DFT results

Formula	Symmetry	Case	Theory	Remark	Result	experiment
orthorhombic As2S3	Pmn21, orthorhombic	-	DD-r2SCANH with spin-orbit coupling	-	calculated band gap 3.26 eV	As2S3 (monoclinic alpha (orpiment), P21/c): band gap 2.7 eV (optical absorption)
monoclinic B5C2	C2, monoclinic	-	r2SCAN+rVV10	-	density 2.71 g/cm³; cohesive energy 6.77 eV/atom	-
rhombohedral Zr2B2N	R-3m, rhombohedral	(01-18) surface	r²SCAN	-	surface energy 2.45 J/m²	-
orthorhombic Cs3Ag	Cmcm, orthorhombic	ISPIN = 1	r²SCAN	-	volume 85.7 Å³ per atom	-
ZnBe2O3	Cmc21	temperature: 300	r²SCAN	-	lattice thermal conductivity along c at 300 K by the Boltzmann equation in r2SCAN 34.13 W/(m K)	-
ZnIrSbSeS	Pca21	-	HSE	-	calculated least direct gap 2.21 eV	-
rhombohedral YAgO2	R-3m, rhombohedral	-	fully quasi-harmonic phonons in HSE06 (with r2SCAN's k-mesh correction)	-	mean linear thermal expansion at 300 K in the full quasi-harmonic approximation by HSE06 4.8 10⁻⁶/K	-
Ca3YO4	C2/m	-	r²SCAN	-	least plasma energy over polarisations 3.71 eV; ratio of the second-greatest to the greatest of the three principal plasma energies 0.92; share of sunlight that a flat surface absorbs 42 %; transmittance of daylight through a film 10 nm thick 95 %; plasmonic quality −ε1/ε2 at 633 nm 1.96; reflectance at 633 nm 63 %	-
3R-CuRhO2	-	temperature: 300	Boltzmann equation in r2SCAN+U	-	mean lattice thermal conductivity in r2SCAN+U at 300 K 70.5 W/(m K); lattice thermal conductivity in its worst direction at 300 K by the Boltzmann equation in r2SCAN+U 64.94 W/(m K); ratio of the best direction's lattice thermal conductivity to the worst's at 300 K by the Boltzmann equation in r2SCAN+U 1.13; mean width of the phonons, as a share of their frequency, at 300 K by the Boltzmann equation in r2SCAN+U 0.64 %; share of the lattice thermal conductivity that is tunnelling between modes at 300 K by the Boltzmann equation in r2SCAN+U 0.10 %	-
rhombohedral PbSnS2	R3m, rhombohedral	-	HSE	-	calculated band gap 0.48 eV	PbSnS2 (Pnma): optical gap 1.05 eV
HP-Bi2O3	P31c, trigonal	-	r2SCANh, of the electrons alone, at long wavelengths	-	birefringence 0.039; refractive index 2.444	Bi2O3 (P21/c): refractive index 2.45 (at 589 nm)
MgZr(BO3)2	R-3	temperature: 300	r²SCAN	-	lattice thermal conductivity along c at 300 K by the Boltzmann equation in r2SCAN 7.89 W/(m K); ratio of the lattice thermal conductivity to the linear expansion at 300 K in r2SCAN 1.44 MW/m	-
ε-VO(PO4)	Cc	-	HSE	-	calculated band gap 3.30 eV	-
orthorhombic YWB4	Pbam, orthorhombic	-	r²SCAN	-	volume 10.6 Å³ per atom	-
trigonal Ag2InGaO4	P-3m1, trigonal	-	r²SCAN	-	bulk modulus 139 GPa	-
rhombohedral TiNb6Al	R-3m, rhombohedral	-	anisotropic Eliashberg theory in r2SCAN	-	superconducting temperature by anisotropic Eliashberg theory in r2SCAN 11.4 K	-
TlCuHfTe3	P21/m	temperature: 600, bands: hse06, carriers: electrons, doping: 19	strained cells' stresses (r2SCAN+rVV10)	-	longitudinal modulus, as AMSET was given it 58 GPa	-
rhombohedral Al3Sb4	R3m, rhombohedral	-	r2SCAN+rVV10	-	density 4.57 g/cm³; energy above competing phases 37 meV/atom; cohesive energy 3.37 eV/atom	-
PtHfO4	Cmmm	-	a fit to the RPA's screening (on r2SCAN's bands)	-	inverse range of the screening 1.45 Å⁻¹	-
orthorhombic InAlO3	Pnma, orthorhombic	-	r²SCAN	-	formation energy -2.53 eV per atom	-
trigonal Ni3ZnAl2	P-3m1, trigonal	spin-orbit: if heavy	r²SCAN	-	phonon-limited resistivity at 300 K along the best direction in r2SCAN, with any correction for spin-orbit coupling 6.21 μΩ cm; ratio of the highest to the lowest resistivity by direction in r2SCAN, with any correction for spin-orbit coupling 1.04; phonon-limited resistivity at 77 K by Ziman's formula 0.97 μΩ cm; rise of the phonon-limited resistivity with temperature at 300 K in r2SCAN, with any correction for spin-orbit coupling 0.366 % per K; Drude lifetime of the electrons at 300 K in r2SCAN, with any correction for spin-orbit coupling 15.3 fs; plasma energy in r2SCAN, with any correction for spin-orbit coupling 7.12 eV	-
rhombohedral TaNbC2	R-3m, rhombohedral	spin-orbit: if heavy	the Boltzmann equation for a metal (on r2SCAN's electron-phonon coupling, with PBEsol's spin-orbit correction)	-	phonon-limited resistivity at 300 K 23.17 μΩ cm; phonon-limited resistivity at 300 K along the best direction in r2SCAN, with any correction for spin-orbit coupling 22.23 μΩ cm; ratio of the highest to the lowest resistivity by direction in r2SCAN, with any correction for spin-orbit coupling 1.14; mean free path of electrons at 300 K in r2SCAN, with any correction for spin-orbit coupling 3.6 nm; Drude lifetime of the electrons at 300 K in r2SCAN, with any correction for spin-orbit coupling 4.0 fs; resistivity at 300 K of a square wire 8 nm wide in r2SCAN, with any correction for spin-orbit coupling 31.5 μΩ cm	-
orthorhombic CsPrCdS3	Cmcm, orthorhombic	-	r²SCAN	-	volume 30.9 Å³ per atom	-
orthorhombic HoCuO3	Pbcm, orthorhombic	-	r2SCAN+U	4f moments left out	net magnetic moment 0.00 μB per atom	-